Simulation summary

[HSE06] Y3GaO6 (Cmc2_1, orthorhombic), at p = 12 GPa: lattice parameter a = 8.616 Å, b = 10.80 Å, lattice constant c = 5.295 Å, crystallographic density D_x = 5.830 g/cm³, average nearest-neighbor distance = 1.994 Å, shortest Ga–neighbor distance in the first coordination shell = 1.802 Å [experiment: Y3GaO6 (Cmc21): a = 8.843, b = 11.098, c = 5.398 Å (powder, 295 K, X-ray diffraction, on the paper's own axes)]
[r²SCAN] SnSi5 (Imm2): crystallographic density D_x = 3.226 g/cm³, average nearest-neighbor distance = 2.389 Å, lattice parameter a = 3.969 Å, b = 11.92 Å, lattice constant c = 5.640 Å, mean bond length between the Sn site and its 4 nearest neighbours = 2.575 Å
[HSE06] InGa3P2Sb2 (P-4m2, tetragonal): theoretical direct gap E_g,dir = 0.744 eV
[PET-OMat-S (machine-learned potential)] Li2TlPBr6 (R-3, rhombohedral): formation enthalpy = -1.02 eV/atom
[r2SCAN+rVV10] 4H-SnS2 (P63mc), +2% biaxial strain in the (0001) plane: volume = 23.6 Å3/atom
[LDA] CoPtSi (F-43m, cubic): bulk modulus B = 238 GPa
[mBJ] ordered In0.25Al0.75As (P-43m, cubic), +0.8% [001] uniaxial strain: theoretical E_gap = 2.11 eV
[PET-OMat-S (machine-learned potential)] LaYRhNi (Amm2, orthorhombic): formation enthalpy = -0.57 eV/atom
[PBEsol] Zr2PdSb3 (P-4m2, tetragonal), (001) plane strained biaxially by +3%, remaining dimensions unchanged (remark: without LO-TO splitting): highest Γ-point phonon frequency = 176 cm-1
[r2SCAN+rVV10] SnTe (Pnma), at 4 GPa: d_max from Sn to its first coordination shell = 2.983 Å, ΔV/V_0 = -11.06 %
[GW (G0W0 from PBE)] 2H-tungsten diselenide, under +1.5% shear between [11-20] and [0001]: theoretical E_gap = 1.52 eV [experiment: unstrained WSe2 (P63/mmc): band gap 1.16 eV (single crystal, indirect, photocurrent spectroscopy)]
[PBEsol] BaB2ZrO6 (R-3, rhombohedral): theoretical direct gap E_g,dir = 4.359 eV
[B3PW91] SrPdO3 (C2/m), +1% biaxial strain in the (010) plane: theoretical E_gap = 3.31 eV
[HSE06] BaSnN2 (I-42d): crystallographic density D_x = 6.403 g/cm³, average nearest-neighbor distance = 2.239 Å, lattice parameter a = 6.087 Å, lattice constant c = 7.953 Å, mean bond length between the Ba site and its 4 nearest neighbours = 2.739 Å
[r²SCAN] Y2CoCuC (P4/mmm), on the lattice of Y2CoPdC: average nearest-neighbor distance = 2.319 Å, mean bond length between the Cu site and its 8 nearest neighbours = 3.058 Å
[MACE-MPA-0 (machine-learned potential)] Ga2Al2N3P (Cmm2, orthorhombic): volume = 13.2 Å3/atom
[B3PW91] half-Heusler HfCoBi: theoretical E_gap = 1.69 eV
[LDA (VWN)] NbNi2In (P4/mmm, tetragonal): theoretical E_gap = 0.00 eV
[PBEsol+D3(BJ)] Rb4SnP2 (R-3m, rhombohedral) (remark: doubtful: it includes the strain energy of another functional's geometry): formation enthalpy = -0.12 eV/atom
[r2SCAN+D3(BJ)] vulcanite copper monotelluride (Pmmn, orthorhombic), (001) plane strained biaxially by +4.5%, remaining dimensions unchanged: ⟨v_F⟩ = 6.381 10⁵ m/s, elastic strain energy = 25.50 meV per atom, half-trace of the in-plane stress tensor (compression negative) = 3.538 GPa
[HISS] YSc3C2Te2 (P3m1, trigonal): density of electronic states g(E) within roughly 0.2 eV on either side of the Fermi level = 0.138 states/eV per atom
[r2SCAN+SOC] Ba2InAuAs2 (P-6m2, hexagonal), constrained to the Ba2AgAuAs2 lattice: theoretical E_gap = 0.00 eV
[PBEsol] Fr2NaScBr2Cl4 (I4/mmm, tetragonal) (remark: doubtful): conduction-band effective mass = 2.51 m_0
[r²SCAN] CoWN2 (P6_3mc, hexagonal) (remark: not the ground state): volume = 10.4 Å3/atom